Task: estimate the vdW-DF result for ZrNb2ReS8 (space group P3m1) (+1.6% biaxial strain in the (0001) plane, other dimensions held) (remark: doubtful: a missing or small moment may come from starting with too little spin, or none).
Answer: net magnetization 0.00 μB/atom

Task: estimate the DFT-PBEsol result for Ba2MgCaSe4 (space group P2/m).
Answer: mean atomic volume 28.6 Å^3/atom

Q: What does rVV10 give for BN (boron nitride) (space group Fmm2)?
A: The mean atomic volume is 9.2 Å^3/atom.
Experiment gives BN (F-43m) a volume of 5.91 Å³/atom (diffraction).

Task: estimate the DFT-HSE06 result for CsAg2Cl3 (space group Immm) (at the lattice parameters of RbAg2Cl3).
Answer: calculated lowest direct band-gap energy E_dir 3.721 eV

Q: What does TASK give for Cu2GaBSe4 (space group I-4)?
A: The orientationally averaged effective hole mass (harmonic average) is 0.545 m_0.

Q: What does PBEsol+DMFT give for MnCo (space group Pm-3m) ((110) biaxial strain, ε_∥ = +3.6%, ε_⊥ = 0)?
A: The largest local d moment surviving at long times in the paramagnet is 3.419 μB and the largest instantaneous d-shell moment m_inst is 3.607 μB.

Task: estimate the DFT (LDA) result for Mg3BN3 (magnesium boron nitride) (space group P4/mmm).
Answer: mean atomic volume 10.3 Å^3/atom
In the lab, Mg3BN3 (P63/mmc) shows a volume of 12.46 Å³/atom (diffraction).

Q: What does MS2 give for MgPtCuTl (space group F-43m)?
A: The density of states within about 0.2 eV of the Fermi energy is 0.305 states/eV per atom and the average v_F is 11.04 10⁵ m/s.

Task: estimate the DFT-r2SCAN result for Sr2AlO3H (space group I4mm) ((110) in-plane biaxial strain of +3%).
Answer: ε_⊥ (normal to the (110) plane) -0.808 %

Task: estimate the MGGAC result for Co5Ir (space group C2/m).
Answer: net magnetization 1.69 μB/atom

Task: estimate the DFT (LDA) result for Ga3AlAs2Sb2 (space group Pmm2) ((100) in-plane biaxial strain of -0.8%).
Answer: mean atomic volume 24.7 Å^3/atom

Q: What does r²SCAN+D4 give for AgCuF6 (space group R-3) ((11-20) in-plane biaxial strain of +2.4%)?
A: The largest on-site spin moment is 1.062 μB, the strain energy is 4.461 meV/atom and the mean biaxial stress (tension positive) is 2.417 GPa.

Task: estimate the MACE-MPA-0 (machine-learned potential) result for Hf6Ga2C (space group P4/mmm) (remark: without LO-TO splitting).
Answer: highest phonon wavenumber at q = 0 (without LO–TO splitting) 362 cm-1

Q: What does PBEsol+DMFT give for L12-ordered CoPd3?
A: The largest local d moment surviving at long times in the paramagnet is 1.908 μB and the largest instantaneous d-shell moment m_inst is 1.988 μB.

Task: estimate the DFT-PBEsol result for Ti3MoRu2 (space group Cmmm) (remark: without LO-TO splitting).
Answer: highest phonon wavenumber at q = 0 (without LO–TO splitting) 291 cm-1

Q: What does HSE06+D3 give for Al2TeSe (space group P-6m2)?
A: The density ρ is 3.805 g/cc, the mean nearest-neighbour (NN) spacing is 2.541 Å, the cell parameter a is 3.906 Å, the c-axis lattice parameter is 17.21 Å and the mean Al-site bond distance (CN = 4) is 2.559 Å.

Task: estimate the DFT-r2SCAN result for Pd5Cd (space group P2/m).
Answer: density of states within about 0.4 eV of the Fermi energy 0.984 states/eV per atom and frequency of the highest optical mode at Γ in the computed cell 211.2 cm-1

Q: What does DFT-r2SCAN give for fluorite calcium fluoride?
A: The mean atomic volume is 13.5 Å^3/atom.
In experiments on it, the volume is 13.50 Å³/atom (100 K, diffraction).

Task: estimate the DFT-HSE06 result for C15 TaV2 (uniaxial [110] strain of -3%, laterally clamped).
Answer: calculated energy band gap 0.00 eV
Measurements on unstrained TaV2 (C-15, Fd-3m) find a band gap of 0 eV (a metal, no gap).

Q: What does DFT-HSE06 give for MgHf2Zn (space group P4mm)?
A: The calculated energy band gap is 0.00 eV.

Q: What does DFT-PBEsol give for K3Cu3P2 (space group R-3m) (remark: without LO-TO splitting)?
A: The highest phonon wavenumber at q = 0 (without LO–TO splitting) is 376 cm-1.

Task: estimate the DFT-PBEsol result for Au3PSe4 (space group Pmn21).
Answer: softest optical mode frequency at q = 0 (negative if unstable) 13.09 cm-1

Task: estimate the DFT-r2SCAN result for BaRhSnGe2 (space group I4mm).
Answer: density ρ 7.274 g/cc, mean nearest-neighbour (NN) spacing 2.731 Å, cell parameter a 4.674 Å, c-axis lattice parameter 10.54 Å and mean Rh-site bond distance (CN = 5) 2.542 Å

Q: What does DFT-HSE06 give for PbSi5C2 (space group Amm2)?
A: The E_f is 0.51 eV per atom.

Q: What does DFT-PBEsol give for V3Pd6Zn2Cd (space group Cmmm)?
A: The mean atomic volume is 14.2 Å^3/atom.

Q: What does DFT-PBEsol give for InGa5B2N8 (space group R3m) (remark: doubtful)?
A: The static dielectric constant κ is 16.7.

Task: estimate the DFT-HSE06 result for rhombohedral cesium germanium bromide.
Answer: calculated energy band gap 2.13 eV

Task: estimate the DFT-r2SCAN result for D022 VNi3 (space group I4/mmm) (+1.12% shear strain between [100] and [001]) (remark: without LO-TO splitting).
Answer: highest phonon wavenumber at q = 0 (without LO–TO splitting) 279 cm-1

Q: What does DFT (LDA) give for TiMn2Ga (space group Fm-3m) ((001) in-plane biaxial strain of +2.4%)?
A: The density of states within about 0.2 eV of the Fermi energy is 0.620 states/eV per atom, the average v_F is 1.922 10⁵ m/s, the spin polarisation near the Fermi level is -79.11 %, the largest on-site spin moment is 1.618 μB, the strain energy is 11.27 meV/atom and the mean biaxial stress (tension positive) is 6.547 GPa.

Task: estimate the DFT-HSE06 result for W2AuPd3 (space group Pmm2).
Answer: softest optical mode frequency at q = 0 (negative if unstable) 71.68 cm-1

Q: What does vdW-DF3-opt2 give for ScZrW4 (space group F-43m) ((111) in-plane biaxial strain of -2.25%)?
A: The density of states within about 0.2 eV of the Fermi energy is 0.667 states/eV per atom, the strain energy is 21.14 meV/atom and the mean biaxial stress (tension positive) is -8.432 GPa.

Q: What does SOGGA give for ScPt2In (space group P4/mmm)?
A: The bulk modulus is 166 GPa.